MS2 gives A15 Mo3Si an energy of formation of -0.25 eV/atom. In experiments on Mo3Si (Pm-3n), the formation enthalpy is -116.4 kJ/mol (298 K, Knudsen effusion).
DFT-r2SCAN gives the (11-20) facet of Hf4AlC2Te (#187) (film 6.7 angstroms in thickness) a surface energy of 1.86 J/m2.
PET-OMat-S (machine-learned potential) gives a neutral V_N center (next to 1 Hf, 2 Ti and 3 Zr) in HfZr2TiN4 (#119) (32-atom supercell, referenced to the pure elements) a defect formation energy of 3.04 eV.
DFT-HSE06 predicts that a Si_As center (5-fold site) in HfZrTiPdNi3As4 (#1) (1 out of 12) has a calculated gap between filled and empty levels of 0.000 eV.
DFT-PBEsol gives the (001) facet of Rh2Zn (#139) (film 21.9 angstroms in thickness) a density of states within about 0.2 eV of the Fermi level of 1.476 states/eV per atom.
DFT-HSE06 predicts that the (110) facet of V3Cr2Ru (#123) (film 8.2 angstroms in thickness) has a work function of 4.79 eV.
DFT-HSE06 gives a Ge_Sb center in Y8Sb3Te4S (#166) (1 out of 6) (remark: doubtful: it includes the strain energy of another functional's geometry) a substitution energy of 0.07 eV.
sX-LDA gives the (001) facet of RhAsS (#198) (film 14.4 angstroms in thickness) (remark: doubtful: it includes the strain energy of another functional's geometry) a surface energy of 1.40 J/m2.
r2SCAN+rVV10 predicts that a Pd_Ca center (site 1 of 2) in Ca3V2O8 (#12) (1 out of 12) (remark: doubtful: it includes the strain energy of another functional's geometry) has a substitution energy of 7.68 eV.
HSEsol predicts that the (110) facet of Fe6PtPdNi2 (#99) (film 7.5 angstroms in thickness) has a work function of 4.53 eV.
HISS gives a S_Br center in a sheet of RhBr3 (1 out of 24) (remark: doubtful) an electron affinity of 5.11 eV.
PET-OMat-S (machine-learned potential) predicts that a Pb_Cu center in Cu2Al3 (#164) (1 out of 12) has a substitution energy of 3.32 eV.
DFT-r2SCAN predicts that a slab model of the (11-20) surface of MgCu2Se2 (with a thickness of about 8 Å, orientation given in the ordered crystal's own axes) has an electron affinity of 3.87 eV.
BEEF-vdW gives a neutral V_S center in tavorite-type LiNiSO4F (cell size N_atoms = 32) a net spin moment of the cell of 0.000 μB and a largest spin moment on one atom of 1.686 μB.
DFT-PBEsol gives the (101) surface of LaCr2P2 (I4/mmm) (7.1 Å film) a density of states within about 0.2 eV of the Fermi level of 0.767 states/eV per atom, a spin polarisation near the Fermi level of -1.76 % and a largest spin moment on one atom of 2.479 μB.
PBEsol+DMFT predicts that the (100) surface of RhCoP (P4/nmm) (8.8 Å film) has a largest lasting moment of a d shell in the paramagnet of 0.392 μB, a largest instantaneous moment of a d shell of 1.443 μB and a mass enhancement of the quasiparticles of 1.416.
PBEsol+DMFT predicts that Co2PtCu2 (#12) has a largest lasting moment of a d shell in the paramagnet of 1.268 μB and a largest instantaneous moment of a d shell of 1.756 μB.
DFT-PBEsol predicts that the (110) facet of In3Te (#123) (film 11.1 angstroms in thickness) has a surface energy of 0.34 J/m2.
HISS gives the (110) facet of HfZr2Cu (#123) (film 6.7 angstroms in thickness) a density of states within about 0.2 eV of the Fermi level of 1.062 states/eV per atom.
DFT-HSE06 gives RbBr (R3m) a volume of 42.4 Å³/atom. Experiment gives RbBr (Fm-3m) a volume of 40.65 Å³/atom (diffraction).
DFT-PBEsol predicts that the (110) facet of Mn2Ag2AsS6 (#12) (film 5.1 angstroms in thickness) (remark: not the ground state) has a surface energy of 0.61 J/m2.
DFT-PBEsol gives La2YLuO4Te2 (#38) a static permittivity of 22.6.
PET-OMat-S (machine-learned potential) gives La4Zn3Ga (#166) a bulk modulus of 45 GPa.
DFT-r2SCAN predicts that the (100) facet of Sc2Co2Si (#71) (film 7.5 angstroms in thickness) has a surface energy of 1.93 J/m2.